RbAuTe$_2$ (P6$_3$/mmc) was studied in MACE-MPA-0 (machine-learned potential), where its enthalpy of formation equals -0.29 eV atom⁻¹.

Zn$_7$S$_5$Se$_2$ (R3m) was studied in Stillinger-Weber (force field), where its G$_{VRH}$ equals 28.23 GPa, its E$_{VRH}$ equals 76.10 GPa, its elastic tensor component C$_{11}$ equals 123.3 GPa, its elastic tensor component C$_{12}$ equals 63.74 GPa, its elastic tensor component C$_{13}$ equals 61.94 GPa and its elastic tensor component C$_{33}$ equals 128.3 GPa.

rutile GeO$_2$ was studied in rigid-ion Morse (force field), where its volume per atom equals 9.4 Å^3/atom. Experimentally, GeO2 (P42/mnm) has a volume of 9.26 Å³/atom (diffraction).

Within GFN1-xTB (tight binding), Ge3C (P3m1) (remark: without LO-TO splitting) is found to have a highest-frequency Γ mode without LO–TO splitting of 499 cm^-1.

Within LDA, MoN (F$\bar{4}$3m) is found to have an electronic DOS in a window of about ±0.2 eV centered on the Fermi energy of 1.007 states/eV per atom and an average electron speed at the Fermi level of 3.974 10⁵ m/s.

Within HSE06, α-GaN is found to have a calculated band gap of 3.42 eV. Measurements on GaN (P63mc) find a band gap of 3.4 eV (hexagonal).

Within LDA, TaNbBi$_2$ (Cm) is found to have a volume per atom of 21.8 Å^3/atom.

MgLi2 (Fd-3m) (+2% biaxial strain in the (001) plane, other dimensions held) was studied in r²SCAN (remark: without LO-TO splitting), where its highest-frequency Γ mode without LO–TO splitting equals 482 cm^-1.

Within HSE06, an isolated sheet of SnPt$_2$Se$_6$ is found to have a valence band maximum below the vacuum level of 6.04 eV.

α-CsSnBr$_3$ (+2.4% biaxial strain parallel to (111)) was studied in GGA-PBEsol, where its calculated band gap equals 0.18 eV.

Within PET-OMAD-S (machine-learned potential), VNbCSi (R3m) is found to have an enthalpy of formation of -0.51 eV atom⁻¹.

Within GGA-PBE, GaHfN$_2$F (P$\bar{6}$m2) is found to have a CBM effective mass of 0.20 m₀.

Within LDA, half-Heusler LiZnAs (F$\bar{4}$3m) is found to have a volume per atom of 16.3 Å^3/atom.

CdZnS$_2$ (Pm) (-0.75% biaxial strain parallel to (001)) was studied in Stillinger-Weber (force field), where its volume per atom equals 22.0 Å^3/atom.

Within WC, PbZnSSe (P3m1) (external pressure of 6 GPa) is found to have a direction-averaged hole mass m$_h$ (harmonic mean) of 0.597 m₀.

Within GGA-PBEsol, Li$_2$HfMoO$_6$ (R3) (uniaxial ε_[0001] = -1.5%, ε$_⊥$ = 0) is found to have an energy relative to the unstrained structure of 2.120 meV/atom and a uniaxial stress (+ tensile, − compressive) of -3.730 GPa.

Within LDA, AuTlSe$_2$ (I$\bar{4}$m2) is found to have an electronic DOS in a window of about ±0.2 eV centered on the Fermi energy of 0.648 states/eV per atom and an average electron speed at the Fermi level of 4.681 10⁵ m/s.

MnI2 (P4/mmm) was studied in PBE+D3(BJ) (remark: not the ground state; doubtful), where its electronic DOS in a window of about ±0.2 eV centered on the Fermi energy equals 0.376 states/eV per atom, its average electron speed at the Fermi level equals 2.363 10⁵ m/s and its spin polarization near the Fermi level equals -55.82 %.

RbAu5 (P6/mmm) was studied in PET-OMAD-S (machine-learned potential), where its volume per atom equals 21.2 Å^3/atom. In the lab, it shows a volume of 21.30 Å³/atom (diffraction).

Within PBE+rVV10L, fluorite HfO$_2$ is found to have a calculated band gap of 3.77 eV. In the lab, HfO2 (amorphous) shows a band gap of 5.7 eV (electron energy loss spectroscopy).

β-Si$_3$N$_4$ (-1.6% biaxial strain parallel to (0001)) was studied in HSE06, where its calculated min. direct gap equals 5.822 eV. Experimentally, unstrained Si3N4 (γ, spinel, Fd-3m) has a band gap of 5.05 eV (direct).

PbC$_2$SiO$_8$ (P3m1) was studied in SevenNet-0 (machine-learned potential) (remark: without LO-TO splitting), where its highest-frequency Γ mode without LO–TO splitting equals 1560 cm^-1.

K$_4$BeAs$_2$ (R$\bar{3}$m) was studied in PET-MAD-S 1.6+D3(BJ) (machine-learned potential), where its min. optical phonon freq. at Γ (imag. as negative) equals 41.35 cm^-1.

Within GGA-PBEsol, SiGe (Ama2) (+1.6% strain applied along the [100] axis) is found to have a min. optical phonon freq. at Γ (imag. as negative) of 65.72 cm^-1.